DFT results

C2F6O3 [P-1], at 1.5 GPa; PET-OMat-S+D3(BJ) (machine-learned potential); cell volume per atom: 11.6 Å³/atom; vs experiment: C2F6O3 (P-1) at ambient pressure: volume = 12.73 Å³/atom (diffraction)
δ′-NbN; PBEsol; cell volume per atom: 10.4 Å³/atom; vs experiment: volume = 10.55 Å³/atom (diffraction)
PbSnZn2Te4 [C2/m]; HSE06; cell volume per atom: 28.2 Å³/atom
CsK2H2F [Immm]; LDA; cell volume per atom: 22.4 Å³/atom
TiOsTl2 [F-43m]; BEEF-vdW; cell volume per atom: 20.0 Å³/atom
Pb3Hg2SeTe4 [R-3m]; r2SCAN; cell volume per atom: 31.1 Å³/atom
InGa5B2Sb8 [R3m], -3% [11-20] uniaxial strain; r2SCAN; cell volume per atom: 26.4 Å³/atom
LiInSeTe [R3m]; vdW-DF-C09; cell volume per atom: 29.6 Å³/atom
CaCdAgIn [F-43m]; PET-OMAD-S (machine-learned potential); cell volume per atom: 21.7 Å³/atom
SnRuGe [F-43m]; r2SCAN; cell volume per atom: 19.2 Å³/atom
FeCo3Ni2Zn2N2 [Fmmm]; r2SCAN+rVV10; cell volume per atom: 10.4 Å³/atom
TaZrSi [Fmmm]; r2SCAN+SOC; cell volume per atom: 17.4 Å³/atom
rock salt CdO; vdW-DF3-opt1; cell volume per atom: 13.0 Å³/atom; vs experiment: volume = 12.94 Å³/atom (diffraction)
rock-salt InAs [Fm-3m], -1% biaxial strain in the (001) plane; vdW-DF3-opt2; cell volume per atom: 22.9 Å³/atom; vs experiment: unstrained InAs (F-43m): volume = 27.79 Å³/atom (diffraction)
Cs2Li4PSb [Pmm2]; PBEsol; cell volume per atom: 27.7 Å³/atom
Sn2MnTe4 [C2/m]; r2SCAN; cell volume per atom: 30.9 Å³/atom